Simulation summary

GeSi11 (Pmm2) | HSE06 hybrid DFT | theoretical band gap: 1.2 eV
ordered InP0.6Sb0.4 (#44) | r2SCAN meta-GGA | E_form: -0.3 eV per atom
Ge3SeTe2 (Immm) | PET-OMAD-S (machine-learned potential) (remark: without LO-TO splitting) | top zone-centre optical mode: 147 cm⁻¹
HfZnNiAl (#186) | AM05 | atomic volume: 15 Å³ per atom
Mn3GaN (manganese gallium nitride) (#221) | DFT (PBEsol) (remark: doubtful: the cells may be in different spin or electronic states, so their differences needn't come from the stated change) | frequency of the lowest Γ-point optical mode (negative values denote imaginary frequencies): 180.5 cm⁻¹
MgZr2Sn (#139) | HSE06 hybrid DFT (remark: without LO-TO splitting) | top zone-centre optical mode: 283 cm⁻¹
Ru2Ir3Ag (#123) | r2SCAN meta-GGA (remark: without LO-TO splitting) | top zone-centre optical mode: 253 cm⁻¹
GeS2 (I-42d), -2.4% uniaxial strain along [110] | MACE-MPA-0 (machine-learned potential) (remark: without LO-TO splitting) | top zone-centre optical mode: 351 cm⁻¹
2H-zinc sulfide, -2.4% [11-20] uniaxial strain | r2SCAN meta-GGA | total energy per atom referenced to zero strain: 3.534 meV per atom | uniaxial stress σ (positive in tension): -2.386 GPa
YLuH4 (#123), 1/1 SL | r2SCAN meta-GGA | ρ × λ parallel to the c axis: 15.10 10⁻¹⁶ Ω m²
B3AlAsSb3 (R3m) | TM | atomic volume: 19 Å³ per atom
Hg2SiSeS3 (#1) | DFT (PBEsol) | atomic volume: 23 Å³ per atom
BeO (F-43m) | r2SCAN meta-GGA | Tr(κL)/3 at 300 K: 423.4 W/m·K | mean phonon thermal conductivity κph at 300 K, excluding phonon-isotope scattering: 435.5 W/m·K [experiment: BeO (P63mc): thermal conductivity 270 W/(m K) (ceramic, 298 to 573 K)]
Ag7Al (#225) | DFT (PBEsol) | frequency of the lowest Γ-point optical mode (negative values denote imaginary frequencies): 51.09 cm⁻¹ | electron-phonon coupling constant λ: 0.217 | electron mean free path (EMFP) at 300 K: 24.20 nm
Ta2CO (#164) | HSEsol+SOC | theoretical band gap: 0.0 eV
In5N2P2As (#44) | r2SCANh | theoretical direct band gap: 0.383 eV
Pt2AsTe (#187) | r2SCAN meta-GGA | ρ0λ within the basal plane: 10.46 10⁻¹⁶ Ω m² | ρ × λ parallel to the c axis: 7.414 10⁻¹⁶ Ω m²
MgZnS2 (P3m1), +1% uniaxial strain along [1-100] | HSE06 hybrid DFT | theoretical band gap: 3.6 eV
SiSe2 (silicon diselenide) (#164) | r2SCAN+D3(BJ) | atomic volume: 21 Å³ per atom [experiment: SiSe2 (Ibam): volume 28.28 Å³/atom (diffraction)]
CaBi (#194), +1.6% (0001) biaxial strain | PET-OMat-S (machine-learned potential) | total energy per atom referenced to zero strain: 4.647 meV per atom | direction-averaged in-plane stress σip (positive for tension): 1.271 GPa
ZnAlBO4 (#82), +1.6% (001) biaxial strain | r2SCAN+D4 | εs: 7
SrCd2O3 (#71), in the unit cell of SrZn2O3 | r2SCAN meta-GGA | mean nearest-neighbour (NN) spacing: 2.130 Å | average distance from the Cd site to its 5 nearest neighbors: 2.131 Å
LiLa2CuO2S2 (#115) | r2SCAN meta-GGA | εs: 19
trigonal BaSi2 (P-3m1), -0.75% biaxial strain in the (11-20) plane | r2SCAN meta-GGA | atomic volume: 25 Å³ per atom [experiment: unstrained BaSi2 (P-3m1): volume 25.20 Å³/atom (diffraction)]
InAlBP3 (#8) | r2SCAN meta-GGA | electron band mass: 0.35 m₀
Al3Tl2P3S3 (Pm) | DFT (PBEsol) | atomic volume: 23 Å³ per atom
CaFe2Al3 (#123), +2.25% shear deformation between [110] and [001] | HSE06 hybrid DFT | frequency of the lowest Γ-point optical mode (negative values denote imaginary frequencies): 107.0 cm⁻¹
VS (Pnma) | HSE06 hybrid DFT | atomic volume: 13 Å³ per atom [experiment: volume 14.11 Å³/atom (diffraction)]
TiCuGeSi (P4/nmm) | HSEsol | atomic volume: 14 Å³ per atom
Mg2Hf2AsP3 (#6) | PET-OMat-S (machine-learned potential) | atomic volume: 19 Å³ per atom
CaCuSi3 (#107) | optB86b-vdW | atomic volume: 17 Å³ per atom
LaNiBi (#194) | PET-OMat-S (machine-learned potential) | E_form: -0.6 eV per atom